S1 Si2 Th3 in Immm / DFT-r2SCAN / volume per atom 26.4 Å³/atom
InAl2N3 in P63mc / DFT-r2SCAN / electronic contribution to the dielectric constant from r2SCAN 5.12
ordered LiMg0.5Cd0.5P in P-4m2 / Boltzmann equation in the hybrid HSE06 / relative coherence contribution to the lattice thermal conductivity at 300 K (BTE, HSE06) 4.27 % / HSE06 Boltzmann-transport lattice thermal conductivity anisotropy (highest/lowest direction) at 300 K 1.25 / HSE06-BTE phonon thermal conductivity at 300 K, minimised over all directions 3.14 W m-1 K-1 / mean relative phonon linewidth at 300 K (BTE, HSE06) 2.19 % / HSE06 lattice thermal conductivity κ_lat at 300 K, averaged over x, y and z 3.67 W m-1 K-1
MgVO3 in Cmcm / Meep, on r2SCAN+U with the gap of HSE06 / WGP ER (λ = 193 nm) 4.8 dB / wire-grid polarizer transmittance at 193 nm 72 %
CuPt-ordered Ga2AsP in R3m / strained cells' levels (r2SCAN, without spin-orbit coupling) / deformation potential constant E1 for electrons 3.8 eV
Cu2ZnSiTe4 in I-4, temperature: 300 / Boltzmann equation in r2SCAN / orientation-averaged phonon thermal conductivity at 300 K from r²SCAN Boltzmann transport calculations 7.78 W m-1 K-1 / lowest directional κL at 300 K (r2SCAN, phonon BTE) 7.78 W m-1 K-1 / r2SCAN Boltzmann-transport lattice thermal conductivity anisotropy (highest/lowest direction) at 300 K 1.00 / mode-averaged phonon linewidth normalized by frequency at 300 K with the r2SCAN meta-GGA 1.1 % / off-diagonal fraction κOD/κL at 300 K (BTE, r2SCAN) 1.03 %
monticellite (CaMgSiO4) in Pnma / DFT-r2SCAN / κ_lat along the a axis at 300 K from the phonon Boltzmann equation in r2SCAN 5.08 W m-1 K-1 / b-axis κl at T = 300 K obtained by solving the BTE with the r²SCAN functional 7.71 W m-1 K-1 / lattice thermal conductivity κL in the c direction at 300 K from the phonon BTE with the r2SCAN functional 7.65 W m-1 K-1 / r2SCAN BTE mean free path Λ50 at 50% thermal conductivity accumulation at 300 K 25.9 nm / κL (avg., isotopically pure, 300 K, r2SCAN-BTE) 6.92 W m-1 K-1 / r2SCAN BTE 4ph share of heat-carrying phonon scattering at T = 300 K 5.1 %; vs measured: thermal conductivity = 3.31 W/(m K) (polycrystal, 98.3% dense, 308 K, steady state on a machined disk), thermal conductivity = 3.19 W/(m K) (monticellite, 298 K)
Cu2InAlSeS3 in P1 / AMSET without the carriers' screening of phonons (r2SCAN's bands fitted to HSE06's, with spin-orbit coupling) / μh (AMSET, 900 K) 6 cm²/(V s) / maximum p-type power factor at 900 K from AMSET 20.3 μW/(cm K²) / AMSET thermopower at 900 K for 10¹⁹ cm⁻³ hole doping 570 μV/K / p-type zT_max at 900 K for an assumed κ_lat 1.09 / μh (AMSET, 900 K, second-best axis) 5 cm²/(V s) / hole POP scattering rate at 900 K (undoped crystal) 221.3 per ps
Fe6 Lu1 Sn6 in P6/mmm / DFT-r2SCAN / modulus of rigidity (G) 65 GPa / Young's modulus of elasticity 161 GPa
Ca2 Si6 Sr1 in C2/m / phonons alone in r2SCAN, at 300 K / electron MFP at 300 K (r²SCAN, incl. SOC correction if any) 17.8 nm / intrinsic (phonon-limited) resistivity ρe-ph at T = 300 K (r²SCAN plus SOC correction, if any) 25.44 uOhm cm
Cd1 Pt1 Sr1 in Pnma / DFT-r2SCAN / magnetic moment per atom 0.00 μB/atom
Ag1 Ir1 Tb4 in F-43m / DFT-r2SCAN (remark: 4f levels left out) / computed Eg 0.00 eV
Ba3PbCl4F4 in P4mm / DFT-HSE06 / computed direct gap Eg^dir 5.60 eV
lanthanum(III) molybdate (La2Mo3O12) in C2/c / DFT-r2SCAN / r2SCAN Boltzmann-transport lattice thermal conductivity κl along the best-conducting direction at 300 K 1.68 W m-1 K-1
Ag2MgMnO4 in P2/c, temperature: 300 / Boltzmann equation in r2SCAN (remark: without scattering by spins) / orientation-averaged phonon thermal conductivity at 300 K from r²SCAN Boltzmann transport calculations 20.30 W m-1 K-1 / r2SCAN phonon thermal conductivity κph in the direction of poorest heat conduction at 300 K 13.54 W m-1 K-1 / r2SCAN anisotropy ratio (max/min) of the lattice thermal conductivity κL at 300 K 2.18
Ba1 F1 S1 in C2/m / r2SCAN+rVV10 / magnetic moment per atom 0.00 μB/atom
Pd2 Sc5 in C2/c / DFT-r2SCAN (remark: the magnetic order is undecided) / magnetic moment per atom 0.21 μB/atom
Y3C2 in P-3m1 / DFT-r2SCAN / phonon-limited resistivity along the most conductive direction at 300 K 29.47 uOhm cm
Ag2 F6 Ga1 Na1 in P21/c / DFT-r2SCAN (remark: without LO-TO splitting) / highest optical phonon frequency at Γ 534 cm-1
Li2PdO3 in C2/m / DFT-r2SCAN / magnetic moment per atom 0.00 μB/atom
N1 Sn2 Ti6 in P-3m1 / DFT-r2SCAN / E_f -0.77 eV atom⁻¹
Os1 Sb2 Sc6 in P-62m / DFT-r2SCAN / B0 83 GPa
lead bromochloride (PbBrCl) in Pnma / perturbation theory (r2SCAN) / high-frequency dielectric constant used as input to AMSET 5.4
Cd6 O8 Pb1 in Fm-3m / DFT-r2SCAN / κ_lat along the a axis at 300 K from the phonon Boltzmann equation in r2SCAN 3.76 W m-1 K-1 / b-axis κl at T = 300 K obtained by solving the BTE with the r²SCAN functional 3.76 W m-1 K-1 / lattice thermal conductivity κL in the c direction at 300 K from the phonon BTE with the r2SCAN functional 3.76 W m-1 K-1 / r2SCAN BTE mean free path Λ50 at 50% thermal conductivity accumulation at 300 K 48.1 nm / κL (avg., isotopically pure, 300 K, r2SCAN-BTE) 3.78 W m-1 K-1 / r2SCAN BTE 4ph share of heat-carrying phonon scattering at T = 300 K 9.3 %
DyTiSbO6 in P312, (2-1-12) surface / DFT-r2SCAN / surface energy σ 1.16 J m⁻²
Ca1 O2 Zn1 in Pnma / r2SCAN, averaged at 300 K, over all directions / average effective mass of holes 1.59 m0
As2 O6 Sr1 in P63/mcm / DFT-HSE06 / computed direct gap Eg^dir 5.97 eV / computed band gap in the presence of spin-orbit coupling 5.69 eV / volumetric mass density 4.97 g/cm3 / decomposition energy ΔEd (compound minus competing phases) -81 meV/atom
CsCl-type HfOs / the Boltzmann equation for a metal (r2SCAN, scaled by Ziman's formula, with PBEsol's spin-orbit correction) / Ziman resistivity ρe-ph at T = 77 K (r²SCAN plus SOC correction, if any) 0.69 uOhm cm
Zr6ON2 in Pnnm, (001) surface / DFT-r2SCAN / work function Φ 3.04 eV
Cu2 Li3 Zn4 in P-3m1 / DFT-r2SCAN / volumetric mass density 5.81 g/cm3 / decomposition energy ΔEd (compound minus competing phases) 3 meV/atom / cohesion energy 2.22 eV atom⁻¹ / DOS(EF) 0.27 per eV per atom
Ca1 Te4 Y2 in P2/m / DFT-HSE06 / computed direct gap Eg^dir 1.28 eV / computed band gap in the presence of spin-orbit coupling 0.97 eV / volumetric mass density 4.97 g/cm3 / decomposition energy ΔEd (compound minus competing phases) 10 meV/atom
antifluorite dicalcium silicide, (331) face / DFT-r2SCAN / surface energy σ 0.71 J m⁻²